- NaMnF3 (Pnma): optB86b-vdW bulk modulus B0 64 GPa
- Fe₂MnGa (Fm3̄m, no. 225): DFT-PBE formation energy from the elements -0.07 eV/atom
- SnP₂S₆ (R3, no. 146), at the r2SCAN+rVV10 geometry: HSE06 with spin-orbit coupling calculated Eg 2.16 eV; vs measured: band gap = 2.3 eV (layered rhombohedral R3, single crystal, UV-Vis-NIR transmission)
- gadolinium hexaboride (Pm3̄m, no. 221): HSE06+D3 isotropic shear modulus 107 GPa, E_iso 271 GPa, Poisson's ratio of a randomly oriented polycrystal 0.262, c11 517 GPa, c12 26.4 GPa, c13 26.4 GPa; vs measured: Young's modulus = 209 GPa (polycrystal, 96.7% dense), C11 = 467 GPa (single crystal, 200 K, ultrasonic), C12 = 51 GPa (single crystal, 200 K, ultrasonic)
- La2S3 (Pnma): SCAN cell volume per atom 25.1 A^3/atom; vs measured: volume = 25.78 Å³/atom (diffraction)
- beta-plumbous fluoride: HSE06+D3 highest Γ phonon frequency (with NAC) 333 cm^-1, Γ-point LO phonon wavenumber 333 cm^-1; vs measured: zone-centre LO phonon = 340 cm⁻¹ (fluorite, 100 K)
- HoIr₂ (Fd3̄m, no. 227): vdW-DF3-opt2 cell volume per atom 17.6 A^3/atom; vs measured: volume = 17.51 Å³/atom (diffraction)
- forsterite (dimagnesium silicate) (Pnma, no. 62), based on the r2SCAN crystal structure: CAM-B3LYP calculated smallest direct gap 10.03 eV; vs measured: band gap = 8.4 eV (forsterite, single crystal)
- rock-salt RbBr (Fm-3m): HSEsol c33 34.5 GPa, c44 4.2 GPa, c66 4.2 GPa; vs measured: C44 = 3.83 GPa (rocksalt)
- AlB2-type VB2 (P6/mmm): r²SCAN+D3 isotropic shear modulus 267 GPa, E_iso 620 GPa, Poisson's ratio of a randomly oriented polycrystal 0.161, c11 740 GPa, c12 124 GPa, c13 129 GPa; vs measured: Young's modulus = 510 GPa
- rutile-type manganous fluoride, after r2SCAN+U structural relaxation: G₀W₀@r²SCAN calculated Eg 6.07 eV; vs measured: band gap = 9.0 eV (rutile)
- cubic GaV₄S₈: vdW-DF3-opt2 a-axis length 9.581 angstrom; vs measured: a = 9.665 Å (295 K, synchrotron powder X-ray diffraction)
- rock-salt rubidium iodide, at the r2SCAN+rVV10 geometry: r²SCAN+rVV10 with independent particles and HSE06's gap, at long wavelengths RI 1.70, birefringence 0.000; vs measured: refractive index = 1.62 (wavelength 1-8 um)
- defect chalcopyrite HgIn₂Te₄: MS2 cell volume per atom 35.2 A^3/atom; vs measured: volume = 33.81 Å³/atom (diffraction)
- RbPb2Br5 (I4/mcm): optB88-vdW cell volume per atom 32.3 A^3/atom; vs measured: volume = 32.05 Å³/atom (diffraction)
- tolbachite (copper dichloride) (C2/m, no. 12): r²SCAN0 a-axis length 6.896 angstrom, b-axis lattice constant 3.305 angstrom, c lattice constant 6.809 angstrom, crystallographic angle β 117.94 degrees; vs measured: a = 6.897, b = 3.296, c = 6.816 Å (monoclinic layered, 293 K, x-ray powder diffraction, on the paper's own axes)
- Zn₂In₂S₅ (R3m, no. 160): revPBE cell volume per atom 23.7 A^3/atom; vs measured: volume = 22.00 Å³/atom (diffraction)
- dimagnesium silicide (Fm3̄m, no. 225): DFT (r2SCAN) bulk modulus B0 58 GPa; vs measured: bulk modulus = 55 GPa (Voigt average from measured stiffnesses)
- alpha-Li2IrO3 (C2/m): DFT-PBE isotropic shear modulus 55.2 GPa, E_iso 143 GPa, Poisson's ratio of a randomly oriented polycrystal 0.298, c11 222 GPa, c12 87.3 GPa, c13 73.6 GPa
- B2 ScCu (Pm-3m): LAK cell volume per atom 17.7 A^3/atom; vs measured: volume = 17.26 Å³/atom (diffraction)
- Tl2TeBr6 (P4/mnc): PBE+D3 (remark: D3 may have made this false) a-axis length 7.583 angstrom, c lattice constant 10.796 angstrom; vs measured: a = 7.468, c = 10.682 Å (diffraction)
- double perovskite barium yttrium tantalate (Fm3̄m, no. 225): revPBE+D3 a-axis length 8.469 angstrom; vs measured: a = 8.423 Å (powder, X-ray diffraction)
- lithium trivanadate (P2₁/m, no. 11): SCAN formation energy from the elements -2.54 eV/atom
- RuIn3 (P42/mnm): optB88-vdW a-axis length 7.079 angstrom, c lattice constant 7.352 angstrom; vs measured: a = 7.003, c = 7.247 Å (diffraction)